First-principles data

| Compound | Space group | Case | Functional | Remark | Result | lab value |
|---|---|---|---|---|---|---|
| ordered In<sub>0.5</sub>Al<sub>0.5</sub>Sb | Pmn2<sub>1</sub>, No. 31 | ε<sub>biax</sub> = -1.5% in the (100) plane | DFT (PBE) | - | energy relative to the unstrained cell 4.009 meV/atom; mean in-plane stress, positive in tension -1.298 GPa | - |
| SnSSe | P3m1, No. 156 | ordering with P3m1 symmetry, 40% of pairs unlike | PBE+D3(BJ) | - | formation energy -0.45 eV/atom | - |
| Ga<sub>2</sub>AlPAs<sub>2</sub> | C2, No. 5 | - | GFN1-xTB (tight binding) | - | lowest optical phonon at the zone centre (negative if imaginary) 64.61 cm⁻¹ | - |
| Na<sub>2</sub>Li<sub>2</sub>OTe | R3m, No. 160 | - | DFT (PBEsol) | - | electron effective mass 0.26 m_e | - |
| Ti<sub>3</sub>N<sub>2</sub>O<sub>3</sub> | Cm, No. 8 | - | DFT (r2SCAN) | - | shortest distance from N to its first shell of neighbours 1.972 Å; longest distance from N to its first shell of neighbours 2.121 Å | - |
| epsilon-Fe | - | applied [1-100]–[11-20] shear of +1.12% | RPBE | - | density of states within about 0.2 eV of the Fermi level 1.325 states/eV per atom; mean Fermi velocity 3.445 10⁵ m/s; energy relative to the unstrained cell 0.706 meV/atom; shear stress 1.913 GPa | - |
| ordered In<sub>0.75</sub>Al<sub>0.25</sub>P | R3m, No. 160 | ε<sub>biax</sub> = -1% in the (0001) plane | DFT (PBEsol) | - | energy relative to the unstrained cell 2.300 meV/atom; mean in-plane stress, positive in tension -1.518 GPa | - |
| Pt3Bi2Se2 | I213 | +1% uniaxial strain along [110] | DFT (PBE) | - | density 11.79 g/cm³; mean distance to the nearest neighbour 2.570 Å; shortest distance from Pt to its first shell of neighbours 2.462 Å; longest distance from Pt to its first shell of neighbours 2.467 Å; mean transverse strain -0.413 % | - |
| Cd3SSeTe | P3m1, no. 156 | - | DFT (PBEsol) | without LO-TO splitting | highest zone-center phonon 269 cm-1 | - |
| Ba<sub>3</sub>HfSn<sub>2</sub>O<sub>9</sub> | Cmmm, No. 65 | - | SevenNet-l3i5 (machine-learned potential) | - | bulk modulus 146 GPa | - |
| Ag<sub>4</sub>CuAl<sub>5</sub> | P-6m2, No. 187 | - | DFT (LDA) | - | density of states within about 0.2 eV of the Fermi level 0.262 states/eV per atom | - |
| Mg<sub>2</sub>GeO<sub>4</sub> | P-3m1, No. 164 | ε<sub>biax</sub> = +1% in the (0001) plane | rigid-ion Morse (force field) | - | volume 11.6 Å³/atom | unstrained Mg2GeO4 (Fd-3m): volume = 10.01 Å³/atom (diffraction) |
| ordered Cd<sub>0.2</sub>Mg<sub>0.8</sub>S | R3m, No. 160 | - | PW91 | - | electron effective mass 0.24 m_e | - |
| ordered CdS<sub>0.5</sub>Se<sub>0.5</sub> | P-4m2, No. 115 | +3% (001) biaxial strain, out-of-plane dimension fixed | RPBE | - | energy relative to the unstrained cell 13.35 meV/atom; mean in-plane stress, positive in tension 2.457 GPa | - |
| ordered MoS<sub>1.5</sub>Te<sub>0.5</sub> | P3m1, No. 156 | - | PBE+D3(BJ) | - | lattice constant a 3.228 Å; lattice constant c 12.44 Å; density 6.149 g/cm³; mean distance to the nearest neighbour 2.457 Å | - |
| LaCo<sub>2</sub>GeSi | I4mm, No. 107 | -2.25% (110) biaxial strain, out-of-plane dimension fixed | DFT (PBEsol) | - | density of states within about 0.2 eV of the Fermi level 0.746 states/eV per atom; energy relative to the unstrained cell 15.74 meV/atom; mean in-plane stress, positive in tension -7.397 GPa | - |
| SnSiO4 | Cmmm | -1.6% biaxial strain in the (100) plane | CHGNet 0.3.0+D3(BJ) (machine-learned potential) | - | energy relative to the unstrained cell 7.222 meV/atom; mean in-plane stress, positive in tension -7.431 GPa | - |
| SrPbZr2O6 | Pmm2 | - | DFT (PBEsol) | - | lattice constant a 4.113 Å; lattice constant b 8.260 Å; lattice constant c 4.215 Å; density 6.648 g/cm³; mean distance to the nearest neighbour 2.145 Å | - |
| γ-Ca2SiO4 | Pnma | -1.5% biaxial strain in the (001) plane | rigid-ion Morse (force field) | - | energy relative to the unstrained cell 2.710 meV/atom; mean in-plane stress, positive in tension -2.130 GPa | - |
| ordered In<sub>0.4</sub>Al<sub>0.6</sub>P | Imm2, No. 44 | - | GFN1-xTB (tight binding) | - | lowest optical phonon at the zone centre (negative if imaginary) 56.95 cm⁻¹ | - |
| Li2IrMoO6 | R3 | - | DFT (PBEsol) | - | formation energy -1.71 eV/atom | - |
| TaNbAs2 | Imm2 | - | LAK | - | volume 18.1 Å³/atom | - |
| PbSnO<sub>2</sub> | P4mm, No. 99 | - | rev-vdW-DF2 | - | shear modulus (Hill average) 19.98 GPa; Young's modulus (Hill average) 50.68 GPa; elastic constant C11 82.77 GPa; elastic constant C12 75.34 GPa; elastic constant C13 17.04 GPa | - |
| trigonal InScAl4N6 | #156 | fixed InGaAl4N6 cell | DFT (LDA) | - | theoretical band gap 1.76 eV | - |
| ordered AlP<sub>0.5</sub>As<sub>0.5</sub> | R3m, No. 160 | ε<sub>biax</sub> = -1.5% in the (0001) plane | DFT (PBEsol) | - | lattice constant a 3.882 Å; lattice constant c 19.48 Å; density 3.132 g/cm³; mean distance to the nearest neighbour 2.381 Å; shortest distance from P to its first shell of neighbours 2.368 Å; longest distance from P to its first shell of neighbours 2.373 Å | - |
| CsCdP3O6 | R3 | - | DFT (PBEsol) | - | static dielectric constant 7.8 | - |
| α-PbO2-type SnO<sub>2</sub> | Pbcn, No. 60 | - | DFT (PBEsol) | doubtful | static dielectric constant 12.8 | SnO2 (cassiterite, P42/mnm): static permittivity = 14 (natural mineral, dielectric-liquid separation method) |
| ordered GeS<sub>0.5</sub>Se<sub>0.5</sub> | - | 2D slab, +4% uniaxial strain along the shortest lattice vector | DFT (PBEsol) | - | transverse strain in the plane -2.737 % | - |
| cubic perovskite BaGeO<sub>3</sub> | - | starting from the Pm-3m structure | WC | - | formation energy -2.27 eV/atom | - |
| GaAlPAs | Pmm2 | - | GW (G₀W₀@PBE) | - | theoretical band gap 1.94 eV | - |
| Ba<sub>2</sub>ZrRuO<sub>6</sub> | Fm-3m, No. 225 | - | DFT (PBEsol) | - | lattice constant a 8.141 Å; density 6.930 g/cm³; mean distance to the nearest neighbour 2.177 Å | - |
| L12 Ag<sub>3</sub>In | - | ε<sub>biax</sub> = +1.6% in the (111) plane | r²SCAN+D4 | - | volume 18.3 Å³/atom | unstrained Ag3In (Pm-3m): volume = 17.79 Å³/atom (diffraction) |